DFT results

| Crystal | Space group | Case | Theory | Remark | Result | measured |
|---|---|---|---|---|---|---|
| GaAuScY | #216 | - | PBEsol | - | volume 20.7 Å³/atom | - |
| ordered Zr<sub>0.25</sub>Ti<sub>0.75</sub>O<sub>2</sub> | #12 | +1% (001) biaxial strain | LDA | - | energy relative to the unstrained cell 2.057 meV/atom; mean in-plane stress, positive in tension 3.194 GPa | - |
| VNbTi<sub>2</sub>N<sub>4</sub> | #47 | -3% (001) biaxial strain | r²SCAN | - | volume 9.3 Å³/atom | - |
| CaMn<sub>2</sub>SbBi | #156 | +0.8% [11-20] uniaxial strain | PBEsol | - | largest spin moment on one atom 3.786 μB | - |
| cubic perovskite CsCdF3 | - | ε_biax = -1% in the (001) plane | GLLB-SC | - | calculated smallest direct gap 7.516 eV | - |
| B2 CuTi | #221 | in the unit cell of TiRu | r2SCAN+rVV10 | - | calculated band gap 0.00 eV | - |
| NbAlPb<sub>2</sub>O<sub>6</sub> | #25 | - | WC | doubtful: it includes the strain energy of another functional's geometry | formation energy -2.20 eV/atom | - |
| PtIr<sub>3</sub>Cu<sub>6</sub> | #187 | -1.2% (0001) biaxial strain | PBEsol | - | volume 12.7 Å³/atom | - |
| Cu2PbPAs | P4mm | at 6 GPa | PBE | - | density of states within about 0.2 eV of the Fermi level 0.335 states/eV per atom | - |
| BrF<sub>3</sub> | #36 | +1% [001] uniaxial strain | LDA | - | electron effective mass 1.40 m_e | - |
| tetragonal ZrOS | #129 | -1.2% (110) biaxial strain | LDA | - | hole mass (harmonic mean over directions) 0.452 m_e | - |
| CdI2-type MgBr<sub>2</sub> | - | +1% (0001) biaxial strain | PET-MAD-S 1.6+D3(BJ) (machine-learned potential) | - | volume 26.7 Å³/atom | - |
| NiTiSi<sub>2</sub> | #123 | +2.4% [001] uniaxial strain | PBE | - | density of states within about 0.2 eV of the Fermi level 0.504 states/eV per atom; mean Fermi velocity 4.116 10⁵ m/s; energy relative to the unstrained cell 4.423 meV/atom; uniaxial stress, positive in tension 4.540 GPa | - |
| Ni<sub>3</sub>PtCo<sub>2</sub>Fe<sub>6</sub> | #6 | - | PBE | - | magnetic moment 1.77 μB/atom | - |
| NiIr<sub>2</sub>Ru | #156 | - | PBE | - | density of states within about 0.2 eV of the Fermi level 1.194 states/eV per atom; mean Fermi velocity 3.596 10⁵ m/s | - |
| ordered Sn<sub>0.5</sub>Si<sub>0.5</sub>O<sub>2</sub> | #65 | - | WC | - | calculated band gap 2.14 eV | - |
| ZnSiSb2 | I-42d | - | PET-OMAD-S (machine-learned potential) | - | elastic constant C44 39.82 GPa; Poisson's ratio (Hill average) 0.255; longitudinal speed of sound in a polycrystal 4.220 km/s; transverse speed of sound in a polycrystal 2.421 km/s; elastic Debye temperature 266.7 K | - |
| NiPdGe<sub>2</sub> | #26 | - | r²SCAN | - | lattice constant a 3.502 Å; lattice constant b 6.074 Å; lattice constant c 5.533 Å; density 8.759 g/cm³; mean distance to the nearest neighbour 2.396 Å; shortest distance from Ge to its first shell of neighbours 2.370 Å | - |
| MoNaSO | #160 | - | PET-OMAD-S (machine-learned potential) | without LO-TO splitting | highest zone-center phonon 497 cm-1 | - |
| CaBaAs | #139 | - | SevenNet-l3i5 (machine-learned potential) | - | volume 33.4 Å³/atom | - |
| ordered PbS<sub>0.5</sub>Se<sub>0.5</sub> | #25 | - | PBE | - | lowest optical phonon at the zone centre (negative if imaginary) -34.92 cm⁻¹ | - |
| 2H-CuInO2 | P63/mmc | +1.2% biaxial strain in the (0001) plane | PET-OMAD-S+D3(BJ) (machine-learned potential) | - | energy relative to the unstrained cell 2.369 meV/atom; mean in-plane stress, positive in tension 2.317 GPa | - |
| YAlO<sub>3</sub> | #156 | at 6 GPa | vdW-DF-cx | - | volume 11.1 Å³/atom | YAlO3 (P63/mmc) at ambient pressure: volume = 12.34 Å³/atom (diffraction) |
| AlYBN<sub>3</sub> | #156 | in the unit cell of InAlBN<sub>3</sub> | HSEsol | - | calculated smallest direct gap 3.311 eV | - |